Calculated properties

Ti₅Ru₃ (space group P4/mmm) by AM05 => volume per atom 14.5 A^3/atom
ordered TiS₀.₅Se₁.₅ (space group Pm), uniaxially strained by -1.5% along [100] by rVV10 => volume per atom 21.6 A^3/atom
ScHfN (space group P-6m2) by r²SCAN => volume per atom 15.4 A^3/atom
ordered ZnS₀.₂₅Se₀.₇₅ (space group I-42m) by Stillinger-Weber (force field) => volume per atom 22.1 A^3/atom
Nb₅Pd (space group Cmmm), under biaxial strain of -2% in the (010) plane by HSE => volume per atom 16.9 A^3/atom
SrGaP (space group P4/nmm) by r²SCAN => volume per atom 27.2 A^3/atom
α-CO, external pressure of 1 GPa by rVV10 => volume per atom 17.4 A^3/atom
W₂B (space group I4/mcm), uniaxially strained by +1.5% along [100] by GGA-PBEsol => volume per atom 12.2 A^3/atom [observed: unstrained W2B (I4/mcm): volume = 12.26 Å³/atom (diffraction)]